| compound | space group | functional | volume [Å³/atom] | measured |
|---|---|---|---|---|
| trigonal AgSbP2Se6 | P-31c | r2SCAN | 26.9 | - |
| VFe3N | P4/mmm | r2SCAN | 10.9 | - |
| orthorhombic TlHgSbTe3 | Cmcm | r2SCAN+rVV10 | 31.9 | - |
| tetragonal KMnSbO4 | P4/nmm | r2SCAN+U | 13.8 | - |
| monoclinic SeS2 | C2 | r2SCAN | 28.1 | - |
| tetragonal Bi2VO5 | I4mm | r2SCAN+U+rVV10 | 13.8 | - |
| tetragonal Gd2S3 | I-42d | r2SCAN+rVV10 | 21.9 | Gd2S3 (Pnma): volume = 22.06 Å³/atom (293 K, diffraction) |
| tetragonal MnPdF6 | I4/m | r2SCAN+U | 14.3 | - |
| rhombohedral LiGdPb3Bi3 | R-3m | r2SCAN | 29.2 | - |
| triclinic CsFeGe2O6 | P1 | r2SCAN+U | 17.1 | - |
| tetragonal W2Ru4GaSb | P4/mmm | r2SCAN | 14.9 | - |
| CsCuTiF7 | Cmcm | r2SCAN+U | 15.9 | - |
| Rb2SnO2 | P212121 | r2SCAN | 24.4 | volume = 24.10 Å³/atom (diffraction) |
| orthorhombic TiOsGe | Ima2 | r2SCAN | 15.0 | - |
| double perovskite Cs2AgInF6 | Fm-3m | PBE0 | 19.1 | - |
| orthorhombic Cs2AgIBr2 | Cmc2_1 | HSEsol | 48.3 | - |
| wolframite-type NaScW2O8 | - | r2SCAN | 12.1 | - |
| monoclinic KTlPb2S3 | C2 | r2SCAN+rVV10 | 29.6 | - |
| orthorhombic Mn2F5 | Immm | r2SCAN+U | 13.6 | - |
| monoclinic Na4Sn3S8 | C2/c | r2SCAN | 24.5 | - |
| Lu2Pt6B | P4/mmm | r2SCAN | 16.0 | - |
| monoclinic CrV4O6 | C2/m | r2SCAN+U | 10.3 | - |
| orthorhombic AgHfBS4 | Cmcm | r2SCAN | 18.5 | - |
| MnAl2O4 spinel | Fd-3m | r2SCAN+U | 9.9 | - |